DFT results

When the (100) face of spinel V3O4 is calculated with DFT (r2SCAN), the ionisation energy is 3.02 eV.
In the lab, WS2 (R3m) shows an ionisation energy of 5.74 eV (film, 1 layer). We ran r2SCAN+rVV10 on the (0001) face of tungstenite (tungsten disulfide) (No. 194) and found that its ionisation energy is 5.53 eV.
We ran DFT (r2SCAN) on the (010) surface of MgAl2SiN4 (Pc) and found that its ionisation energy is 4.92 eV.
We ran r2SCAN+U on the (310) face of CuNi4O5 (No. 87) and found that its ionisation energy is 4.55 eV.
We ran r2SCAN+rVV10 on the (10-3) face of Cs8CrAs14O4 (No. 5) (spin-unpolarized) and found that its ionisation energy is 3.16 eV.
We ran DFT (r2SCAN) on the (101) face of aluminum phosphate (No. 141) and found that its ionisation energy is 7.35 eV.
We ran DFT (r2SCAN) on the (100) surface of Mn2CrS3 (Ibam) and found that its ionisation energy is 5.32 eV.
We ran r2SCAN+U on the (3-2-12) face of Sr6BiFe(BO3)6 (No. 148) and found that its ionisation energy is 5.32 eV.
We ran DFT (r2SCAN) on the (100) face of germanium dioxide (No. 12) and found that its ionisation energy is 8.84 eV.
When the (010) face of beryllium bromide (No. 29) is calculated with r2SCAN+rVV10, the ionisation energy is 6.93 eV.
We ran DFT (r2SCAN) on the (01-11) face of CaBe2P2 (No. 164) and found that its ionisation energy is 3.89 eV.
We ran r2SCAN+rVV10 on the (010) face of Li2HgSnTe4 (No. 31) and found that its ionisation energy is 5.39 eV.